DFT results

formula & symmetry & system & lab value & method & remark & result \\
\hline
ordered Sn₀.₅Ge₀.₅Se₀.₂₅Te₀.₇₅ & Cm & - & - & DFT (LDA) & doubtful & hole effective mass mh* harmonically averaged over directions 0.241 m_0 \\
N₁₁Si₆Y₃ & P4bm & pressure: 3 GPa & - & DFT-r2SCAN & - & hole effective mass mh* harmonically averaged over directions 1.532 m_0 \\
HfTa2NbC4 & I4/mmm & - & - & DFT-PBEsol & - & lattice constant a 4.479 Å; length of lattice vector c 8.955 Å; mass density 12.60 g/cm^3; mean nearest-neighbor separation 2.239 Å; shortest bond length from C to its first coordination sphere 2.238 Å; maximum first-shell C–neighbour separation r_max 2.240 Å \\
IOY & P4/nmm & - & - & DFT (LDA) & - & computed Eg^dir 3.454 eV \\
S₂Se₂VW & P3m1 & (0001)-plane biaxial strain: -1% & - & vdW-DF-cx & - & average DOS within approximately ±0.2 eV of the Fermi level 0.271 states/eV per atom; electron spin polarization in an energy window around EF -34.69 %; largest local magnetic moment (spin contribution) 0.809 Bohr magnetons \\
Ag₉InSn₂ & P6̄m2 & - & - & revPBE & - & computed Eg 0.00 eV \\
ordered Ta₀.₂₅Nb₀.₇₅O₂ & Cmmm & (001)-plane biaxial strain: +1% & - & DFT-PBEsol & - & average DOS within approximately ±0.4 eV of the Fermi level 0.450 states/eV per atom; mean in-plane stress σ∥ (positive = tensile) 4.167 GPa \\
LuO₃Sc & P3m1 & - & - & PET-OMat-S (machine-learned potential) & - & atomic volume 12.0 A^3/atom \\
AlIn₂P₃ & I4̄m2 & - & - & DFT-PBEsol & - & mass density 4.098 g/cm^3; mean nearest-neighbor separation 2.461 Å; lattice constant a 4.059 Å; length of lattice vector c 17.20 Å; average distance from the P site to its 4 nearest neighbors 2.486 Å \\
perovskite F₃KNi & - & (001)-plane biaxial strain: +1.6% & - & CHGNet 0.3.0+D3(BJ) (machine-learned potential) & - & atomic volume 13.4 A^3/atom \\
Al₃SSe₂ & - & sheet & - & DFT (LDA) & doubtful & hole effective mass mh* harmonically averaged over directions 2.872 m_0 \\
Ru₃Si₂Y & P6/mmm & - & - & DFT-PBE & doubtful & average DOS within approximately ±0.2 eV of the Fermi level 0.805 states/eV per atom \\
Ge₂Nb & I4/mmm & - & - & DFT (LDA) & - & average DOS within approximately ±0.2 eV of the Fermi level 0.308 states/eV per atom; average band velocity magnitude at EF 6.935 10⁵ m/s \\
ordered SrZr₀.₅Ti₀.₅O₃ & I4/m & - & - & DFT-PBE & - & computed Eg 2.53 eV \\
BeCd₂Se₄Zn & Pm & - & - & PBE0@PBE & - & computed Eg 2.52 eV \\
Cu2ZnSnO4 & P-3m1 & +1.5% biaxial strain in the (0001) plane & - & DFT-PBEsol & - & electron spin polarization in an energy window around EF -43.54 %; largest local magnetic moment (spin contribution) 0.168 Bohr magnetons; ΔE vs. the undeformed cell 2.223 meV per atom; mean in-plane stress σ∥ (positive = tensile) 1.945 GPa \\
Hg2InVAs4 & I-4 & - & - & PET-OMAD-S (machine-learned potential) & - & wavenumber of the lowest-lying optical phonon at the Brillouin zone centre (negative if imaginary) 26.48 cm-1 \\
MnFe2Si & Fm-3m & - & - & DFT-PBEsol & - & average DOS within approximately ±0.2 eV of the Fermi level 1.003 states/eV per atom; average band velocity magnitude at EF 1.343 10⁵ m/s; electron spin polarization in an energy window around EF 98.03 %; largest local magnetic moment (spin contribution) 2.429 Bohr magnetons; ħω_p (directional average) 2.678 eV; product of resistivity and electron mean free path, averaged over directions 11.94 10⁻¹⁶ Ω m² \\
NbS₆W₂ & P3̄m1 & pressure: 3 GPa & - & r2SCAN+rVV10 & - & lattice constant a 3.253 Å; length of lattice vector c 17.17 Å; mass density 6.891 g/cm^3; mean nearest-neighbor separation 2.427 Å; average distance from the W site to its 6 nearest neighbors 2.416 Å \\
AlCu₂O₄Sc & P3̄m1 & - & - & MACE-MPA-0 (machine-learned potential) & - & wavenumber of the lowest-lying optical phonon at the Brillouin zone centre (negative if imaginary) 58.92 cm-1 \\
CN₃Nb₄ & Cmmm & - & - & DFT-r2SCAN & - & average DOS within approximately ±0.2 eV of the Fermi level 0.389 states/eV per atom \\
Mn₂Zr Laves phase & - & - & - & DFT (LDA) & - & net spin moment 0.35 μB/atom \\
Lu₂O₇Pb₂ & C2/m & - & - & HSE06@PBE & - & computed Eg^dir 2.577 eV \\
β-cristobalite O₂Si & Fd3̄m & - & O2Si (P42/mnm): optical gap 8.75 eV (single crystal, 290 K, optical absorption threshold) & DFT-HSE06 & - & computed Eg^dir 7.098 eV \\
ordered BiSbS₀.₅Te₂.₅ & Pm & - & - & PET-MAD-S 1.6+D3(BJ) (machine-learned potential) & without LO-TO splitting & highest optical phonon frequency at Γ 220 cm-1 \\
GeSi2O6 & C2 & on the lattice of TiSi2O6 & - & DFT-PBEsol & - & ε(0) 5.0 \\
AsGe₂S₅Sb & P3m1 & - & - & GLLB-SC & - & hole effective mass mh* harmonically averaged over directions 0.987 m_0 \\
CsLuO₈S₂ & C2/m & - & - & PBE+D3(BJ) & - & computed Eg^dir 5.593 eV \\
Cs4ZnCl6 & Im-3m & - & - & PET-MAD-S 1.6 (machine-learned potential) & without LO-TO splitting & highest optical phonon frequency at Γ 212 cm-1 \\
N₂VZr & P4/mmm & - & - & PET-OMat-S (machine-learned potential) & - & heat of formation -1.32 eV atom⁻¹ \\
MnFe3PdNi3 & P4mm & -1% uniaxial strain along [110] & - & PET-OMat-S (machine-learned potential) & - & atomic volume 12.1 A^3/atom \\
NiPtSi₂V₂ & R3m & - & - & DFT-PBEsol & - & mass density 7.800 g/cm^3; mean nearest-neighbor separation 2.358 Å; lattice constant a 3.958 Å; length of lattice vector c 19.39 Å; average distance from the Pt site to its 8 nearest neighbors 2.479 Å \\